First-principles data

formula; space group; case; functional; result; experiment
NiCrO2; P2_1/m; -; r²SCAN+U; "density 5.39 g/cm³; decomposition energy ΔE_d (compound minus competing phases) 204 meV per atom"; -
ZrTiO4; Cmmm; -; HSE06 hybrid DFT; "calculated direct gap E_g^dir 3.87 eV; calculated band gap with SOC 3.68 eV"; ZrTiO4 (alloy, Pbcn): band gap 3.65 eV (diffuse reflectance at room temperature)
Ni2CoMoO6; P-1; -; r²SCAN+U; mean atomic volume 10 Å³/atom; -
B2S3; P1; -; r2SCAN meta-GGA; net spin moment 0.0 μB/atom; -
BaRh2Ge2As4; P-3m1; -; r2SCAN meta-GGA; mean atomic volume 20 Å³/atom; -
SrCu3; Cmcm; -; r2SCAN meta-GGA; formation energy per atom 0.0 eV per atom; -
B6Sb; R-3m; -; r2SCAN meta-GGA; compression modulus 167 GPa; -
BiMnF6; C2/m; -; r²SCAN+U+rVV10; mean atomic volume 13 Å³/atom; -
MoCoPd3P5; P2; -; r²SCAN+rVV10; formation energy per atom -0.4 eV per atom; -
monoclinic Bi2O3; -; -; HSE06 hybrid DFT; calculated band-gap energy 3.4 eV; band gap 2.8 eV (approximate)
Ni2MnFeH2Te2O12; P2_1; -; r²SCAN+U; "largest local moment 3.95 μB; saturation magnetisation μ_0M_s 0.00 T; magnetic energy difference ΔE = E_other − E_FM (lowest-energy other order) -20 meV per magnetic atom"; -
AlB2-type CrB2; -; non-spin-polarized; r2SCAN meta-GGA; "density 5.51 g/cm³; cohesive energy 5.51 eV per atom; DOS(E_F) 0.766 per eV per atom"; CrB2 (P6/mmm): density 5.22 g/cm³ (pycnometry)
LaMoN3; C2/c; -; r2SCAN meta-GGA; "density 5.63 g/cm³; decomposition energy ΔE_d (compound minus competing phases) -10 meV per atom; cohesive energy 5.89 eV per atom"; -
RbCeHgO3; C2/m; -; r2SCAN meta-GGA; mean atomic volume 21 Å³/atom; -
Cs2ErInBr4Cl2; P2_1/c; -; r²SCAN+rVV10; formation energy per atom -2.0 eV per atom; -
CrNiSi; Pnma; -; r2SCAN meta-GGA; "largest local moment 2.96 μB; saturation magnetisation μ_0M_s 0.00 T; absolute DOS spin polarization at E_F 0.00 %; magnetic energy difference ΔE = E_other − E_FM (lowest-energy other order) -102 meV per magnetic atom"; -
VO; C2/m; (201) slab; r2SCAN meta-GGA; surface formation energy 1.7 J m⁻²; -
Sb2S3; Cmc2_1; -; r²SCAN+rVV10; mean atomic volume 25 Å³/atom; Sb2S3 (Pnma): volume 24.37 Å³/atom (diffraction)
CaB2C2; Cmce; -; r²SCAN+rVV10; "density 2.55 g/cm³; decomposition energy ΔE_d (compound minus competing phases) 49 meV per atom; cohesive energy 6.44 eV per atom"; -
tetragonal SiS2; I-42d; no spin; r2SCAN meta-GGA; mean atomic volume 22 Å³/atom; SiS2 (I-42d): volume 21.34 Å³/atom (diffraction)
Fe2CoNi3B3; Fmmm; -; r2SCAN meta-GGA; mean atomic volume 9 Å³/atom; -
Mg2TaO4; I4_1/amd; -; r2SCAN meta-GGA; "density 6.39 g/cm³; decomposition energy ΔE_d (compound minus competing phases) 198 meV per atom; cohesive energy 6.05 eV per atom"; -
Ta2Mn3Co; P63/mmc; -; r2SCAN meta-GGA; mean atomic volume 14 Å³/atom; -
KSr2Ti2OsO9; P-3m1; -; r²SCAN+U; net spin moment 0.0 μB/atom; -